DFT results

We ran DFT (LDA) on Na₃AuI₂ (I4/mmm) and found that its bulk modulus K is 22 GPa. We ran DFT-r2SCAN on AlB₄N₄P (R3m) (under +2.4% shear between [11-20] and [1-100]) and found that its softest optical mode frequency at q = 0 (negative if unstable) is 169.4 1/cm. We ran DFT-r2SCAN on ordered In₀.₅Al₀.₅P₀.₅Sb₀.₅ (Pmm2) (at a pressure of 2 GPa) and found that its softest optical mode frequency at q = 0 (negative if unstable) is 66.54 1/cm, its average κL at 300 K is 23.57 W/mK and its lattice thermal conductivity (κxx + κyy + κzz)/3 at 300 K with one isotope per element is 23.79 W/mK. When TiNbMoCu (F-43m) ((001)-plane biaxial strain: -1%) is calculated with DFT-HSE06, the cell volume per atom is 15.4 A^3/atom. When Al₃BP₃Sb (P3m1) (at a pressure of 4 GPa) is calculated with DFT-PBEsol, the volumetric strain is -4.459 %. We ran DFT-r2SCAN on PtRh₃ (Pm-3m) and found that its cell volume per atom is 14.1 A^3/atom. When InAl₃P₃Bi (P3m1) is calculated with DFT-r2SCAN, the cell volume per atom is 24.4 A^3/atom. We ran DFT-PBEsol on ordered BeZnTe₀.₅Se₁.₅ (Pm) ((100)-plane biaxial strain: -1%) and found that its ΔE vs. the undeformed cell is 1.912 meV/atom and its half-trace of the in-plane stress tensor (compression negative) is -1.497 GPa. When Ga2Se2Te (Immm) (on the lattice of Sc2Se2Te) is calculated with vdW-DF3-opt2, the D(E) averaged from about 0.2 eV below to about 0.2 eV above EF is 0.774 states/eV per atom. When C49 hafnium disilicide (Cmcm) (at a pressure of 4 GPa) is calculated with AM05, the cell volume per atom is 15.3 A^3/atom. Experimentally, HfSi2 (Cmcm) at ambient pressure has a volume of 16.23 Å³/atom (diffraction). When AlVO₄ (aluminium orthovanadate) (F-43m) is calculated with PET-OMAD-S (machine-learned potential), the G_VRH is 22.38 GPa, the VRH-averaged elastic modulus E is 62.32 GPa, the C11 is 114.3 GPa, the C12 is 87.19 GPa, the C44 is 31.28 GPa and the Poisson's ratio (Voigt–Reuss–Hill average) is 0.392. We ran DFT-HSE06 on Ca3Mg2Cu2P4 (P-3m1) and found that its me* is 0.44 m₀. We ran DFT-PBEsol on NbO (niobium(II) oxide) (Pm-3m) (+1% [111] uniaxial strain, lateral dimensions fixed) and found that its D(E) averaged from about 0.2 eV below to about 0.2 eV above EF is 0.379 states/eV per atom, its ΔE vs. the undeformed cell is 1.572 meV/atom and its σ (uniaxial, tension positive) is 4.054 GPa. When TiIn6 (Fm-3m) is calculated with WC, the theoretical electronic band gap is 0.00 eV. We ran DFT-r2SCAN on B₅P₂As₂Sb (R3m) and found that its hole effective mass (harmonic mean over directions) is 0.301 m₀. When ScHfRuPt (F-43m) is calculated with DFT-HSE06, the cell volume per atom is 17.2 A^3/atom.